DFT results

| Compound | Space group | System | Method | Result | experiment |
|---|---|---|---|---|---|
| trigonal magnesium germanium nitride (MgGeN2) | P3m1 | - | PET-OMat-S (machine-learned potential) | energy of formation -0.43 eV per atom | - |
| SnFCl | P4/nmm | - | PBEsol | volume 18.9 Å³ per atom | SnFCl (Pnma): volume = 22.59 Å³/atom (diffraction) |
| orthorhombic TaSc3O7 | C2221 | -2% (001) biaxial strain | PBE | longest distance from Ta to its first shell of neighbours 2.019 Å; strain normal to the (001) plane 1.516 % | - |
| cubic Cr3Ge | Pm-3m | -2.25% (111) biaxial strain | PBE | mean Fermi velocity 2.347 10⁵ m/s; energy relative to the unstrained cell 11.67 meV/atom; mean in-plane stress, positive in tension -6.973 GPa | - |
| orthorhombic Al8Pt3Ti | C222 | in the TiCu3Al8 lattice | PBE | computed band gap 0.00 eV | - |
| InBiSe2Te | - | two-dimensional crystal | revTPSS | work function 5.84 eV | - |
| zhangpeishanite (BaFCl) | - | - | SevenNet-l3i5 (machine-learned potential) | volume 24.3 Å³ per atom | volume = 23.56 Å³/atom (diffraction) |
| monoclinic HfMgSi2O7 | C2 | -1.2% (010) biaxial strain | PBE | computed band gap 4.79 eV | - |